formula  symmetry  system  functional  cell volume per atom [Å3/atom]  measured
SiO2  Ima2, No. 46  -0.75% uniaxial strain along [100]  DFT-PBEsol  18.2  unstrained SiO2 (P3221): volume 12.58 Å³/atom (298 K, diffraction)
InN  F-43m, No. 216  -1% uniaxial strain along [111]  GFN1-xTB (tight binding)  17.3  unstrained InN (P63mc): volume 15.39 Å³/atom (diffraction)
TiWSe2Te2  P-6m2, No. 187  +0.5% biaxial strain in the (0001) plane  rev-vdW-DF2  23.8  -
Al2AsSb  R3m  -  DFT (LDA)  25.3  -